First-principles data

1. antifluorite Na2Se (Fm-3m), -1% biaxial strain in the (110) plane: DFT-PBEsol lowest zone-center optical phonon frequency (negative if imaginary) 161.4 cm^-1, relative permittivity εr (electronic contribution, averaged over directions) 3.966, orientationally averaged refractive index in the long-wavelength limit 1.991
2. rock-salt titanium nitride, ε_biax = +1% in the (001) plane: DFT-PBE density of electronic states g(E) within roughly 0.2 eV on either side of the Fermi level 0.416 states/eV per atom, average Fermi velocity 7.130 10⁵ m/s
3. TaMo (R-3m, #166): PET-OMat-S (machine-learned potential) energy relative to the Cmmm ordering -17.50 meV/atom
4. nickel phosphorus trisulfide (NiPS3) (C2/m, #12), +1% equibiaxial strain in (001), other strain components zero: DFT (LDA) maximum spin magnetic moment on a single atom 0.934 Bohr magnetons, energy relative to the unstrained structure 2.293 meV/atom, direction-averaged in-plane stress σip (positive for tension) 2.118 GPa; vs expt.: unstrained NiPS3 (monoclinic layered honeycomb, C2/m): ordered moment 1.05 μB (for Ni, quoted from earlier experiment)
5. Tl2Ge2Br3I3 (Cm, #8): HSE06@PBE calculated E_gap 0.87 eV
6. InGaAlP3 (Imm2, #44), +3% equibiaxial strain in (001), other strain components zero: DFT-PBEsol reciprocal of the direction-averaged inverse hole effective mass 0.212 m0, energy relative to the unstrained structure 19.92 meV/atom, direction-averaged in-plane stress σip (positive for tension) 4.644 GPa
7. CuNbO3 (R-3c, #167): SevenNet-0 (machine-learned potential) stiffness matrix element C44 68.12 GPa, maximum zone-centre phonon frequency ω_max of the modelled cell 782.9 cm^-1, ν_VRH 0.374, isotropic aggregate VP 6.832 km/s, polycrystalline shear wave velocity 3.063 km/s, elastic-constant Debye temperature TD 456.3 K
8. 2H-silicon carbide (P63mc, #186), starting prototype: wurtzite: DFT-r2SCAN volume 10.3 Å³ per atom; vs expt.: volume 10.34 Å³/atom (diffraction)
9. FePd3 (P4/mmm, #123): EAM (force field) (remark: not the ground state) lowest zone-center optical phonon frequency (negative if imaginary) 100.1 cm^-1
10. InAlO3 (P63/mmc, #194): DFT-PBEsol unit cell dimension a 3.256 angstrom, c lattice constant 11.91 angstrom, mass density 5.767 g/cm^3, average nearest-neighbour interatomic distance 1.940 angstrom, shortest Al–neighbor distance in the first coordination shell 1.880 angstrom, longest Al–neighbour distance in the first coordination sphere 1.884 angstrom
11. chalcopyrite silver gallium telluride: GLLB-SC calculated E_gap 0.82 eV; vs expt.: band gap 1.31 eV (chalcopyrite, 300 K, direct)
12. GeSi3O8 (C2/m, #12), ε_biax = +2.25% in the (010) plane: rigid-ion Morse (force field) volume 8.9 Å³ per atom
13. CuInSnO4 (Pmc21, #26), at 7.5 gigapascals: DFT-PBEsol density of electronic states g(E) within roughly 0.4 eV on either side of the Fermi level 0.181 states/eV per atom
14. Ta2Ag (I4/mcm, #140): PET-OMat-S (machine-learned potential) ΔHf 0.48 eV atom⁻¹
15. CsSnClIBr (P4/mmm): PET-OMAD-S (machine-learned potential) volume 39.1 Å³ per atom
16. Hf2S3Se (P3m1, #156): DFT (LDA) stiffness matrix element C33 56.04 GPa, stiffness matrix element C44 16.28 GPa